DFT-PBE predicts that cubic AgCs2F6Ga (Fm-3m, #225) has a low-frequency dielectric constant of 9.4. DFT-PBEsol predicts that the (100) surface of SnGeSi4 (Imm2) (6.0 Å film, hydrogen-capped) has a calculated direct band gap of 1.048 eV. DFT-r2SCAN gives the (110) surface of zinc-blende ZnS (F-43m) (7.7 Å film) an ionisation energy of 6.33 eV. Experimentally, the (110) surface of ZnS (F-43m) has an ionisation energy of 7.5 eV ((110) face, photoemission). MACE-MPA-0 (machine-learned potential) gives KAlGeO$_{4}$ (P6$_{3}$) a volume of 16.1 Å³/atom. DFT-r2SCAN gives NaLaHf$_{2}$O$_{6}$ (I$\bar{4}$2m) a volume of 13.2 Å³/atom. DFT-PBE predicts that Fe$_{2}$Co$_{3}$PtNi$_{2}$ (Fmm2) has a density of states within about 0.4 eV of the Fermi energy of 1.014 states/eV per atom, a degree of spin polarisation around E$_{F}$ of -46.26 % and a largest atomic spin magnetic moment of 2.648 Bohr magnetons. DFT-PBE gives a neutral vacant Mo site (Va$_\text{Mo}$) in MoAl$_{2}$ (P4/mmm) (36-atom host supercell) a density of states within about 0.4 eV of the Fermi energy of 0.492 states/eV per atom. DFT-r2SCAN gives a neutral B interstitial in epsilon-ZrH2 (I4/mmm) (24-atom cell) a density of states within about 0.4 eV of the Fermi energy of 0.260 states/eV per atom. DFT-r2SCAN predicts that a P atom occupying a Si lattice site (P$_\text{Si}$) (site 1 of 5) in CSi$_{9}$ (I$\bar{4}$m2) (1-in-45 replacement) has a density of states within about 0.4 eV of the Fermi energy of 0.091 states/eV per atom. MACE-MPA-0+D3(BJ) (machine-learned potential) gives Ga substituting for In (site 3 of 3) in InAlN2 (P3m1) (1 in 9) a substitutional energy of -1.49 eV. DFT-PBE predicts that Al substituting for W in TaWS3Te (P3m1) (1 in 4) (remark: doubtful) has a density of states within about 0.4 eV of the Fermi energy of 0.477 states/eV per atom. DFT-PBEsol gives InAl$_{5}$N$_{6}$ (Cm) a heat of formation of -1.18 eV atom⁻¹. DFT-PBEsol gives a (010)-cut slab of RuTe$_{2}$ (~13 Å thick, outermost Te replaced by S) (remark: doubtful: the gap is so narrow that the bands may be crossed or inverted) a calculated E$_{g}$ of 0.08 eV. DFT-PBEsol gives the (010) surface of Ga2AlN3 (Imm2) (18.9 Å film) a calculated E$_{g}$ of 2.15 eV. Measurements on Ga2AlN3 (alloy, P63mc) find a band gap of 4.09 eV (film, photoluminescence peak). PBE+D3(BJ) predicts that a sheet of InGaSe2 (P-3m1) (2 layers) has an energy of cleavage of 0.29 J/m². HSEsol gives ordered Ga$_{0.5}$Al$_{0.5}$As (P1) a calculated maximum bandgap in the neighbourhood of the Fermi energy of 1.828 eV and a calculated electronic gap between occupied and empty levels of 1.828 eV. PET-OMAD-S (machine-learned potential) gives the (110) surface of rock-salt TiN (Fm-3m) (5.9 Å film) a γ$_{surf}$ of 3.10 J/m². DFT-PBE predicts that Ti$_{6}$CN$_{5}$ (Cmmm) has a heat of formation of -1.60 eV atom⁻¹. PBEsol+D3 gives a neutral vacant Sn site (Va$_\text{Sn}$) in ordered Sn$_{0.5}$Si$_{0.5}$O$_{2}$ (P$\bar{4}$2$_{1}$m) (relative to the pure elements, supercell of 24 atoms) (remark: doubtful: it includes the strain energy of another functional's geometry) a defect formation enthalpy ΔH$_{f}$ of 9.85 eV. DFT (LDA) gives a neutral Si-on-Ni antisite in CoNiSi4 (P4/mmm) (24-atom cell, from the pure elements) (remark: doubtful: it includes the strain energy of another functional's geometry) a defect formation enthalpy ΔH$_{f}$ of 2.64 eV. DFT (LDA) predicts that CdZn$_{5}$O$_{6}$ (P3m1) has an elastic constant C$_{44}$ of 27.37 GPa, a Voigt-Reuss-Hill Poisson ratio ν$_{VRH}$ of 0.391, a v$_{L}$ (polycrystal) of 5.635 km/s, a polycrystalline transverse sound velocity of 2.381 km/s and a θ$_{D}$ from the mean sound velocity of 350.8 K. DFT-PBEsol predicts that TiPdGe (P$\bar{6}$2m) has a volume of 15.2 Å³/atom. Measurements on it find a volume of 15.52 Å³/atom (293 K, diffraction). DFT-PBEsol predicts that a Cl atom occupying a Se lattice site (Cl$_\text{Se}$) (next to 2 Sn and 1 Ti) in TiSn$_{3}$S$_{6}$Se$_{2}$ (Cm) (1-in-4 replacement) has an a-axis length of 12.41 Å, a lattice parameter b of 7.489 Å, a length of lattice vector c of 7.210 Å, a mean dopant-site bond length (CN = 3) of 2.709 Å and a ΔV$_{atom}$/V$_{atom}$ of 0.014 %. DFT-PBEsol gives HfO$_{2}$ (P4$_{2}$/nmc) a calculated maximum bandgap in the neighbourhood of the Fermi energy of 4.494 eV and a calculated electronic gap between occupied and empty levels of 4.494 eV. In the lab, HfO2 (phase not stated) shows a band gap of 5.8 eV (approximate value).